DFT results

orthorhombic germanium(IV) oxide (Pbcn)
functional: r2SCAN shifted to the HSE06 gap
refractive index at 589 nm (along a): 1.93
refractive index at 589 nm (along b): 1.95
refractive index at 589 nm (along c): 1.97
measured: GeO2 (P3121): refractive index = 1.735 (at 589 nm, along c, polarizing microscope); GeO2 (P3221): refractive index = 1.695 (single crystal, at 589 nm, in the basal plane, polarizing microscope)

monoclinic Na2AsS2 (C2/m)
functional: r2SCAN
states at the Fermi level per eV per atom of its element (As 4s): 0.023
states at the Fermi level per eV per atom of its element (As 4p): 0.19
states at the Fermi level per eV per atom of its element (S 3p): 0.016

Rb2K3OsO6 (C2/m)
functional: r2SCAN
energy above hull: 12 meV/atom
cohesive energy: 3.94 eV/atom
density: 4.48 g/cm³
formation energy with spin-orbit coupling: -1.510 eV/atom

monoclinic Sr3LaMn4O10 (Pm)
functional: r2SCAN+U
log moment slope with log volume: 0.21
hydrostatic bulk modulus: 114 GPa

CrZrTi2S6 (R3)
functional: r2SCAN
log moment slope with log volume: 1.26
hydrostatic bulk modulus: 89.0 GPa

tetragonal ordered VW0.5Mo0.5 (P4/mmm)
functional: r2SCAN
interband ε2 (0.5 eV): 53
interband ε2 (0.75 eV): 32
interband ε2 (1 eV): 29
interband ε2 (1.25 eV): 26
interband ε2 (1.5 eV): 27
interband ε2 (2 eV): 26

tetragonal Na2CaBiH (P4/mmm)
functional: r2SCAN
nearest neighbours (Na–H): 2.36 Å
nearest neighbours (Ca–H): 2.54 Å
nearest neighbours (Ca–Bi): 3.33 Å

triclinic Ba3InN (P-1)
functional: r2SCAN+rVV10
electrons per atom (filled shells, N 2p): 4.7
band centre from the Fermi level (filled shells, N 2p): -1.88 eV

monoclinic C13H9ClF5N (Pc)
functional: r2SCAN+rVV10
electrons per atom (filled shells, Cl 3p): 5.7
band centre from the valence band top (filled shells, Cl 3p): -0.26 eV
electrons per atom (filled shells, F 2p): 5.2
band centre from the valence band top (filled shells, F 2p): -6.04 eV

Mg4Pt2InSi (P-6m2)
functional: r2SCAN
absorption of a small sphere in water (400 to 700 nm): 17 μm²/μm³
absorption of a small sphere in water (700 to 1350 nm): 4.9 μm²/μm³

monoclinic Ba4TeI4 (C2/m)
functional: r2SCAN+rVV10
mean Bader charge (Ba): 1.28 e
mean Bader charge (Te): -1.63 e
mean Bader charge (I): -0.87 e

SrV3(BO3)4 (P1)
functional: r2SCAN+U
elastic constant (C24): -20.7 GPa
elastic constant (C25): -10.7 GPa
elastic constant (C26): -41.5 GPa
elastic constant (C34): -35.2 GPa
elastic constant (C35): -42.3 GPa
elastic constant (C36): 11.8 GPa